Simulation summary

DFT (LDA) run on As2 La1 P1 Zn3 [P-6m2, #187] finished: cell volume per atom = 26.7 Å^3/atom
rev-vdW-DF2 run on C1 Mo2 N1 Ti2 [Pm, #6] finished: theoretical band-gap energy = 0.00 eV
vdW-DF-cx run on δ-gallium(II) selenide [P63mc, #186], +2.4% biaxial (0001) strain at constant perpendicular cell length finished: theoretical band-gap energy = 0.33 eV; vs experimental value: GaSe (P63mc): band gap = 2.3 eV (film, 3 layers, 77 K, scanning tunnelling spectroscopy)
rev-vdW-DF2 run on Pb1 S1 Se1 Sn1 [Pm, #6] finished: heat of formation = -0.55 eV/atom
DFT-PBE run on C4 Hf1 Nb2 Ta1 [P-6m2, #187] finished: cell volume per atom = 13.6 Å^3/atom
PET-OMAD-S+D3(BJ) (machine-learned potential) run on ordered InTe0.5Se0.5 [R3m, #160] finished: heat of formation = -0.30 eV/atom
DFT-PBEsol run on ZrGa2-type TiAl2 finished: density of states within about 0.2 eV of the Fermi energy = 0.431 states/eV per atom, G_Hill = 85.70 GPa, VRH-averaged elastic modulus E = 205.9 GPa
MACE-MPA-0 (machine-learned potential) run on Al7 Li1 [P-6m2, #187] finished: G_Hill = 16.42 GPa, VRH-averaged elastic modulus E = 45.51 GPa, C11 = 99.21 GPa, C12 = 58.40 GPa, C13 = 45.42 GPa, C33 = 103.2 GPa
DFT-PBEsol run on Ta2Nb2AsP3 [Cm] finished: smallest first-neighbour distance of niobium = 2.520 Å, distance from niobium to the furthest atom in its first coordination sphere = 2.590 Å
PBE+U run on Cu1 Li4 Ni1 O4 [Aea2, #41] finished: lattice parameter a = 4.761 Å, unit-cell edge length b = 8.874 Å, cell parameter along the c axis = 9.428 Å
DFT-r2SCAN run on B1 Be2 F2 K1 O3 [R32, #155], at a pressure of 15 GPa finished: electron effective mass = 3.43 m_0
PET-OMat-S (machine-learned potential) run on Ag1 Te2 Y1 [P4/mmm, #123], at a pressure of 1 GPa finished: cell volume per atom = 28.3 Å^3/atom
DFT (LDA) run on sulphur tetrafluoride [P212121, #19] (remark: doubtful) finished: electron effective mass = 5.02 m_0
PET-OMat-S (machine-learned potential) run on Cr2 K1 La1 O6 [P4/mmm, #123] finished: lowest zone-center optical phonon frequency (negative if imaginary) = 97.28 cm-1
SevenNet-l3i5 (machine-learned potential) run on C1 O6 Si2 [C222, #21] finished: cell volume per atom = 11.8 Å^3/atom
DFT-PBEsol run on S8 Sn3 V1 [P2/m, #10], [010] axis strained uniaxially by -2.4% finished: net magnetic moment μ = 0.06 μ_B/atom
DFT-PBEsol run on Ba2 Nb1 O6 Pb1 [P4/mmm, #123] finished: mass per unit volume = 7.351 g cm⁻³, average nearest-neighbor distance ⟨d_NN⟩ = 2.225 Å, lattice parameter a = 4.211 Å, cell parameter along the c axis = 8.545 Å, mean Nb-site bond distance (CN = 6) = 2.043 Å
MACE-MPA-0 (machine-learned potential) run on PbCaTi2O6 [P4/mmm] finished: cell volume per atom = 12.1 Å^3/atom
DFT-PBEsol run on Mg3Zn4O7 [Cm], Cm order with 43% unlike pairs finished: energy per atom referenced to the Cm-ordered phase with 48% unlike pairs = 0.925 meV atom⁻¹
HSE06@PBE run on trigonal LN finished: theoretical band-gap energy = 5.45 eV; vs experimental value: band gap = 4.0 eV (approximate value)
DFT-PBEsol run on dicalcium germanide [P63/mmc, #194] finished: lattice parameter a = 5.066 Å, cell parameter along the c axis = 6.919 Å, mass per unit volume = 3.300 g cm⁻³, average nearest-neighbor distance ⟨d_NN⟩ = 3.082 Å
DFT-PBE run on Ge1 Si1 V1 [I4mm, #107] finished: density of states at the Fermi level = 0.430 states/eV per atom, mean Fermi speed = 4.913 10⁵ m/s
MACE-MPA-0 (machine-learned potential) run on Ni1 Sc1 [Pm-3m, #221], biaxially strained by -3% in the (001) plane finished: E(ε) − E(0) = 17.77 meV atom⁻¹, average in-plane normal stress (+ tensile, − compressive) = -5.887 GPa
DFT-PBE run on S6 Sn2 Zr1, sheet, under an in-plane biaxial strain of +0.5% finished: average nearest-neighbor distance ⟨d_NN⟩ = 2.586 Å, separation of the outermost nuclei along the surface normal = 2.960 Å, smallest first-neighbour distance of zirconium = 2.579 Å, distance from zirconium to the furthest atom in its first coordination sphere = 2.633 Å